At the optB88-vdW level, La2Ag4MgCd (P4/mmm) shows a density of states within about 0.2 eV of the Fermi energy of 0.946 states/eV per atom.
According to PBE, SnMoSTe$_{3}$ (P3m1) has a density of states within about 0.2 eV of the Fermi energy of 0.379 states/eV per atom.
At the PBE level, NiCoSi$_{4}$ (R-3m) shows a density of states within about 0.2 eV of the Fermi energy of 0.189 states/eV per atom.
At the GFN1-xTB (tight binding) level, Si$_{4}$C (C2/m) (at p = 3 GPa) shows a density of states within about 0.2 eV of the Fermi energy of 0.219 states/eV per atom.
According to PBE, Be3AlPBi2 (P-6m2) has a density of states within about 0.2 eV of the Fermi energy of 0.244 states/eV per atom.
At the PBEsol level, Zn2NF (P-4m2) (at 5 GPa) shows a density of states within about 0.2 eV of the Fermi energy of 0.110 states/eV per atom.
At the LDA level, Mg2MoN2Br (P-6m2) (on the lattice of Mg2MoN2Cl) (remark: doubtful) shows a density of states within about 0.2 eV of the Fermi energy of 0.369 states/eV per atom.
According to LDA+SOC, GaB$_{3}$N$_{2}$Sb$_{2}$ (Pmm2) has a density of states within about 0.2 eV of the Fermi energy of 0.109 states/eV per atom.
At the r²SCAN+rVV10 level, Hf2ZrSe3Te3 (Cm) shows a density of states within about 0.2 eV of the Fermi energy of 0.128 states/eV per atom.
At the PBEsol level, TiMoAl6 (P4/mmm) shows a density of states within about 0.2 eV of the Fermi energy of 0.355 states/eV per atom.
At the LDA level, WZrS$_{4}$ (P-6m2) (remark: doubtful) shows a density of states within about 0.2 eV of the Fermi energy of 0.198 states/eV per atom.
According to LDA, cubic CaAuBi has a density of states within about 0.2 eV of the Fermi energy of 0.126 states/eV per atom.
At the PBE level, FeMnPdNi (Pmmm) (uniaxial [010] strain of -1%) shows a density of states within about 0.2 eV of the Fermi energy of 1.042 states/eV per atom, an average Fermi velocity of 3.111 10⁵ m/s, a spin polarisation near the Fermi level of -55.57 %, a largest local magnetic moment (spin contribution) of 3.481 μB, a strain energy of 0.356 meV/atom and a uniaxial stress (+ tensile, − compressive) of -0.832 GPa.
When K (Im-3m) is measured, the shear modulus is 1.3 GPa (bcc), the Young's modulus is 3.4 GPa, the C11 is 4.16 GPa (6 K) and the C12 is 3.15 GPa (bcc, single crystal, 295 K, adiabatic). At the PBEsol level, bcc K shows a density of states within about 0.2 eV of the Fermi energy of 0.726 states/eV per atom, an average Fermi velocity of 8.463 10⁵ m/s, a Voigt–Reuss–Hill shear modulus of 1.36 GPa, a Young's modulus (Voigt–Reuss–Hill average) of 3.65 GPa, an elastic stiffness constant C$_{11}$ of 4.30 GPa and an elastic stiffness constant C$_{12}$ of 3.51 GPa.
According to r²SCAN+rVV10, Zr$_{2}$TiWSi$_{4}$ (Pmm2) has a density of states within about 0.2 eV of the Fermi energy of 0.397 states/eV per atom.
According to GFN1-xTB (tight binding), WNbS4 (P-6m2) (-1% biaxial strain in the (0001) plane) has a density of states within about 0.2 eV of the Fermi energy of 0.715 states/eV per atom, a strain energy of 1.809 meV/atom and a direction-averaged in-plane stress σ$_{ip}$ (positive for tension) of -1.970 GPa.
According to PBE, nickeline (NiAs) (P6$_{3}$/mmc) ((0001) biaxial strain, ε = -2%) has a density of states within about 0.2 eV of the Fermi energy of 0.538 states/eV per atom and a direction-averaged in-plane stress σ$_{ip}$ (positive for tension) of -4.412 GPa.
According to optB88-vdW, PtPbSi (F-43m) has a density of states within about 0.2 eV of the Fermi energy of 0.407 states/eV per atom and an average Fermi velocity of 8.192 10⁵ m/s.
According to LDA, ScRuGe (P-62m) ((0001) biaxial strain, ε = -3.6%) (remark: doubtful) has a density of states within about 0.2 eV of the Fermi energy of 0.509 states/eV per atom.
According to rVV10, Fe$_{4}$Co$_{3}$Ni (I4/mmm) ((100) biaxial strain, ε = -2.4%) has a density of states within about 0.2 eV of the Fermi energy of 1.047 states/eV per atom, a spin polarisation near the Fermi level of -73.96 % and a largest local magnetic moment (spin contribution) of 2.674 μB.
According to PBEsol, ZrMoN$_{2}$ (P-6m2) ((0001) biaxial strain, ε = -0.5%) has a density of states within about 0.2 eV of the Fermi energy of 0.389 states/eV per atom, an average Fermi velocity of 4.627 10⁵ m/s, a strain energy of 1.122 meV/atom and a direction-averaged in-plane stress σ$_{ip}$ (positive for tension) of -2.907 GPa.
According to PW91, PtNi$_{3}$Ge$_{4}$ (P4/mmm) (at p = 5 GPa) has a density of states within about 0.2 eV of the Fermi energy of 0.504 states/eV per atom.
According to r2SCAN, SnSi2CGe2 (Imm2) has a density of states within about 0.2 eV of the Fermi energy of 0.219 states/eV per atom.
At the WC level, ZrWN$_{2}$ (R-3m) shows a density of states within about 0.2 eV of the Fermi energy of 0.474 states/eV per atom and an average Fermi velocity of 6.079 10⁵ m/s.